First-principles data

| compound | symmetry | system | method | remark | result | lab value |
|---|---|---|---|---|---|---|
| NiZrSb | P6_3mc | lattice fixed to that of TiNiSb | PBEsol+DMFT | - | maximum dynamically screened moment of a d shell in the paramagnetic state 0.011 μB; max. d-shell μ_inst 0.944 μB; quasiparticle mass enhancement 1/Z 1.075 | - |
| InTe | Fmm2 | - | HSE06+D3(BJ) | doubtful: it includes the strain energy of another functional's geometry | E_form -0.35 eV atom⁻¹ | InTe (I4/mcm): formation enthalpy = -17.2 kcal/mol (298 K) |
| Pb4Mg2S5Se | Pmm2 | - | HSE06 | - | average volume per atom 24.2 A^3/atom | - |
| chalcopyrite AlAgS2 | - | - | HSE06 | - | theoretical smallest direct gap 3.183 eV | band gap = 3.13 eV (single crystal, room-temperature gap) |
| rhombohedral TiBaO3 | R3m | +2.4% biaxial strain parallel to (0001) | r2SCAN | - | frequency of the lowest Γ-point optical mode (negative values denote imaginary frequencies) 144.4 1/cm | - |
| LiBSe2 | I-42d | at 3 GPa | BLYP | - | average volume per atom 17.9 A^3/atom | - |
| AgTiBr6 | P-1 | - | PBEsol | - | E_form -0.91 eV atom⁻¹ | - |
| Cu2MgSiTe4 | I-42m | - | r2SCAN | - | average volume per atom 27.8 A^3/atom | - |
| TiS3 | Cmcm | - | r2SCAN+D3(BJ) | - | theoretical smallest direct gap 0.408 eV | TiS3 (P21/m): band gap = 1.0 eV |
| ScTlF6 | R-3 | - | AM05 | doubtful: it includes the strain energy of another functional's geometry | E_form -2.88 eV atom⁻¹ | - |
| In2S2Te | I41md | - | WC | - | average volume per atom 31.3 A^3/atom | - |
| PdNi5V2 | I4/mmm | - | PBEsol | - | average volume per atom 11.5 A^3/atom | - |
| Sc2CF2 | P-3m1 | - | rVV10 | - | c33 57.73 GPa; c44 65.07 GPa; isotropic Poisson ratio (VRH) 0.207; longitudinal acoustic velocity (polycrystalline average) 6.590 km s⁻¹; polycrystalline transverse sound velocity 4.004 km s⁻¹; θD from the mean sound velocity 565.6 K | - |
| SnIn | Pmmn | - | optB86b-vdW | - | electronic DOS in a window of about ±0.2 eV centered on the Fermi energy 0.476 states/eV per atom | - |
| AlFeO3 | Amm2 | - | r2SCAN | not the ground state; doubtful | E_form -2.32 eV atom⁻¹ | - |
| ZnMgSi2As4 | Pc | - | r2SCAN+D3(BJ) | - | orientationally averaged effective hole mass (harmonic average) 0.279 m_0 | - |